Calculated properties

[DFT-PBEsol] Ge4 Ni1 Pd3 in Pm: volume = 15 Å³/atom
[DFT (r2SCAN)] Ba1 Cu2 Se2 in I4/mmm: volume = 22 Å³/atom; vs experimental value: volume 21.52 Å³/atom (diffraction)
[DFT-PBEsol] C7 Si6 Sn1 in R3m, -1.2% uniaxial strain along [0001]: volume = 11 Å³/atom
[MACE-MPA-0 (machine-learned potential)] ordered InGa0.5Al0.5O3 in P-6m2, +1.2% biaxial strain in the (0001) plane: volume = 12 Å³/atom
[SevenNet-l3i5 (machine-learned potential)] PdNiGe2 in Pmc21: volume = 15 Å³/atom
[rev-vdW-DF2] B2Al2N3P in Pmm2: volume = 10 Å³/atom
[DFT-PBEsol] Mg4Zn3O7 in R-3m, +1.5% uniaxial strain along [1-100]: volume = 10 Å³/atom
[DFT-PBEsol] gamma-Ge3N4 in Fd-3m: volume = 10 Å³/atom